First-principles data

Calculations on an ultrathin sheet of GeSe2 with r2SCAN yield an electron affinity χ of 5.71 eV.
With MACE-MPA-0 (machine-learned potential), we obtain for ZrTiSi4 in Amm2, #38 (-3.6% biaxial strain in the (100) plane) an E_strain of 34.67 meV atom⁻¹ and an average of the two in-plane principal stresses (tension taken as positive) of -10.63 GPa.
Calculations on Al2AsSb in R3m (-1% uniaxial strain along [11-20]) with r2SCAN (remark: without LO-TO splitting) yield a top zone-centre optical mode of 363 cm⁻¹.
Calculations on GaAlO3 in R32, #155 (+1% biaxial strain in the (0001) plane) with MACE-MPA-0 (machine-learned potential) yield an average volume per atom of 9.5 Å³/atom.
With revPBE, we obtain for Pb2Hg2SSe3 in Pm, #6 a calculated smallest direct gap of 0.554 eV.
Calculations on CoNi2Ag3 in Cm, #8 with vdW-DF-C09 yield a density of electronic states g(E) within roughly 0.2 eV on either side of the Fermi level of 1.544 states/eV per atom, a spin polarization around the Fermi energy of -76.12 % and a largest atomic spin magnetic moment of 1.707 Bohr magnetons.
With TPSS, we obtain for Fe2Ni in P-3m1, #164 (-3.6% biaxial strain in the (0001) plane) a magnetic moment per atom of 1.93 μ_B/atom.
Calculations on Ge2Si5C5 in Cm, #8 (at 4.5 GPa) with PBE yield an average volume per atom of 12.6 Å³/atom.
With HSE06, we obtain for Sr2GaSbO6 in P4/mmm, #123 a calculated band gap of 1.79 eV. When Sr2GaSbO6 (B-site ordered tetragonal double perovskite, I4/m) is measured, the band gap is 3.83 eV (powder, 300 K, diffuse reflectance).
With PBE+U, we obtain for Na6TiMn2F18 in P-3m1, #164 an E_form of -3.02 eV/atom.
With LDA, we obtain for WS2 in P63/mmc, #194 (+1.2% biaxial strain in the (0001) plane) an average volume per atom of 17.5 Å³/atom. Experiment gives unstrained WS2 (P63/mmc) a volume of 17.68 Å³/atom (diffraction).
With PET-OMAD-S (machine-learned potential), we obtain for C15 ScAl2 (at 2.5 GPa) a frequency of the lowest Γ-point optical mode (negative values denote imaginary frequencies) of 140.9 cm⁻¹.
Calculations on a sheet of ZrPtS2Se2 with revPBE (remark: doubtful) yield an ionization potential of 5.27 eV.
With LDA, we obtain for PbSi7C8 in P3m1, #156 (+0.75% uniaxial strain along [0001]) an average volume per atom of 11.1 Å³/atom.
Calculations on BiPO4 in Cmcm with LDA yield a calculated band gap of 3.63 eV. When BiPO4 (phase not stated) is measured, the band gap is 4.2 eV (approximate value).
With r2SCAN, we obtain for 6H-SiC in P63mc (started as P63mc (form 1)) a calculated density of 3.225 g/cc, a ⟨dNN⟩ of 1.885 Å, a lattice parameter along the a axis of 3.078 Å, a c-axis length of 15.10 Å and a smallest separation between any silicon atom and another atom of 1.884 Å. In the lab, it shows a density of 3.2 g/cm³ (α (6H)) and a = 3.073, c = 15.08 Å (α, hexagonal).